DFT results

Crystal	Symmetry	Case	Method	Remark	Computed E_g [eV]	lab value
cubic caesium auride	Pm-3m, no. 221	-	AM05	-	0.8	optical gap 2.5 eV (strong excitonic absorption threshold, weaker absorption at lower energies, optical absorption)
AlBNP	P3m1	-	r2SCAN+rVV10	-	1.5	-
L12 ScGa3	-	-	PBEsol	-	0.0	band gap 0 eV (a metal, no gap)
indium mononitride	-	at p = 5 GPa	PBEsol+D3(BJ)	doubtful: so small a gap may close between the k-points	0.0	InN (P63mc) at ambient pressure: band gap 0.68 eV (300 K, direct)
hexagonal lanthanum trichloride	-	under biaxial strain of -4.5% in the (0001) plane	HSE06	-	6.0	unstrained LaCl3 (P63/m): band gap 7.0 eV
tetragonal LiBSiO4	I-4, no. 82	at p = 10 GPa	PBEsol+D3(BJ)	-	7.0	-
tetragonal SrBe2N2	I4/mcm, no. 140	-	PBEsol	-	1.9	-
antifluorite Li2Se	Fm-3m	at 8 GPa	HSEsol	-	3.6	-
tetragonal Ga3P2N	I-4m2, no. 119	-	PBE0@PBE	-	1.8	-
wurtzite cadmium(II) telluride	P63mc, no. 186	-	PBE	-	0.8	CdTe (wurtzite, P63mc): band gap 1.53 eV (nanostructure, micro-photoluminescence)
zinc-blende AlP	F-43m	-1% uniaxial strain along [001]	PBE	-	1.5	unstrained AlP (F-43m): band gap 2.5 eV (4 K, excitonic edge of the indirect gap)
tetragonal In2GaP3	I-4m2, no. 119	cell parameters taken from In2AlP3	PBE	-	0.7	-
trigonal bismuth oxysulphide	P-3m1, no. 164	-	GW (G0W0 from PBE)	-	2.1	-
cubic K3Sb	Fm-3m	-	HSE06@PBE	-	1.4	band gap 1.4 eV (cubic, p-type)
tetragonal CdZnS2	P-4m2, no. 115	at p = 0.5 GPa	GW (G0W0 from PBE)	-	2.4	-
sellaite (magnesium difluoride)	-	uniaxially strained by +2% along [001], zero transverse strain	HSE06	-	9.2	unstrained MgF2 (P42/mnm): band gap 12.0 eV